## 2H-WSe2, (0001) biaxial strain, ε_∥ = +4.5%, ε_⊥ = 0
r2SCANh results
theoretical bandgap energy: 1.00 eV
measured: unstrained WSe2 (2H, P63/mmc): band gap = 1.2 eV

## tetragonal MgHfGa2 (P4/mmm)
PET-OMAD-S (machine-learned potential) results
remark: without LO-TO splitting
highest optical phonon frequency at Γ: 285 cm-1

## tetragonal ordered Sn0.25Ge0.125Si0.625 (P-42m)
HISS results
remark: without LO-TO splitting
highest optical phonon frequency at Γ: 464 cm-1

## Mg4SnC2Sb (P-6m2)
BEEF-vdW results
volume per atom: 18.6 A^3/atom

## monoclinic MgZnPbSnS4 (P2/m), -1.2% strain applied along the [010] axis
DFT (PBEsol) results
strain energy: 0.657 meV/atom
uniaxial stress (tension positive): -0.861 GPa

## Cs2SiCl4Br2 (I4/mmm)
HSE06+BSE results
exciton binding energy (lowest direct state): 1.569 eV
lowest bright exciton energy: 3.277 eV

## rhombohedral ordered Ge0.7Si0.3 (R3m), (11-20) biaxial strain, ε_∥ = +2.4%, ε_⊥ = 0
GFN1-xTB (tight binding) results
strain energy: 13.43 meV/atom
⟨σ_∥⟩ (tension positive): 3.524 GPa

## orthorhombic Li2SiSe3 (Imm2)
hybrid DFT (HSE06) results
conduction-band effective mass: 0.38 m₀

## rhombohedral ordered In0.4Ga0.4Al0.2N (R3m)
mBJ results
reciprocal of the direction-averaged inverse hole effective mass: 0.613 m₀

## tetragonal ScNi2Si2 (I4/mmm)
DFT (r2SCAN) results
out-of-plane (c-axis) ρλ product: 6.518 10⁻¹⁶ Ω m²

## cubic Co3Al (Fm-3m)
r2SCAN+rVV10 results
net magnetization: 1.21 μ_B/atom

## tetragonal CaCdLaAg (P4mm)
hybrid DFT (HSE06) results
minimum optical phonon frequency ω_min at the Γ point (imaginary modes negative): 66.85 cm-1

## c-BN, +3.6% axial strain along [001] at fixed cross-section
HISS results
theoretical bandgap energy: 6.30 eV
measured: unstrained BN (cubic, F-43m): band gap = 6.2 eV (indirect)

## tetragonal Ca2PtIn (P4/mmm)
PET-MAD-S 1.6 (machine-learned potential) results
arithmetic mean of the Voigt and Reuss shear moduli: 23.77 GPa
VRH-averaged elastic modulus E: 61.50 GPa
elastic stiffness constant C11: 80.13 GPa
elastic stiffness constant C12: 31.62 GPa
elastic stiffness constant C13: 44.03 GPa
elastic stiffness constant C33: 52.82 GPa

## rhombohedral TaS2H (R3m)
DFT-LDA results
ε_s: 10.5

## PtS (P42/m), -0.75% biaxial strain in the (001) plane
GFN1-xTB (tight binding) results
volume per atom: 17.7 A^3/atom
measured: unstrained PtS (P42/mmc): volume = 18.36 Å³/atom (diffraction)

## monoclinic ordered Ba2CdSb1.5P0.5 (Cm)
PET-MAD-S 1.6 (machine-learned potential) results
bulk modulus B: 36 GPa

## AlNbO4 (Cmmm), -1.5% uniaxial strain along [100]
hybrid DFT (HSE06) results
longest Nb–X distance (X = first-shell neighbor): 1.978 angstrom
mean ε_trans: 0.136 %

## orthorhombic LaPtGe (Fdd2)
DFT (PBEsol) results
volume per atom: 22.4 A^3/atom

## tetragonal BaAgSn3 (I4mm)
HISS results
remark: without LO-TO splitting
highest optical phonon frequency at Γ: 169 cm-1

## cubic Cs2NaTlF6 (Fm-3m)
GAM results
remark: without LO-TO splitting
highest optical phonon frequency at Γ: 415 cm-1

## zinc-blende ZnSe (F-43m), -1.5% strain applied along the [001] axis
hybrid DFT (HSE06) results
theoretical bandgap energy: 2.39 eV
measured: unstrained ZnSe (F-43m): band gap = 2.82 eV

## cubic Be3ZnSe4 (P-43m), at 5 GPa
DD-RSH-CAM results
theoretical bandgap energy: 3.89 eV

## rhombohedral NaGaO2 (R-3m), (0001) biaxial strain, ε_∥ = +3%, ε_⊥ = 0
DFT (r2SCAN) results
minimum optical phonon frequency ω_min at the Γ point (imaginary modes negative): 158.9 cm-1
relative permittivity ε_r (electronic contribution, averaged over directions): 3.410
directionally averaged long-wavelength refractive index: 1.847
signed birefringence (n_ε − n_ω): -0.209